DFT results

4H-Ge (+2% biaxial strain in the (0001) plane) was studied in DFT-PBE, where its volume equals 24.8 Å3/atom. Experiment gives unstrained Ge (Fd-3m) a volume of 22.64 Å³/atom (298 K, diffraction). Within DFT-PBE, In<sub>3</sub>GaTe<sub>2</sub>Se<sub>2</sub> (space group F222) (+1.5% biaxial strain in the (010) plane) is found to have a total energy per atom referenced to zero strain of 1.932 meV atom⁻¹ and an average of the two in-plane principal stresses (tension taken as positive) of 0.687 GPa.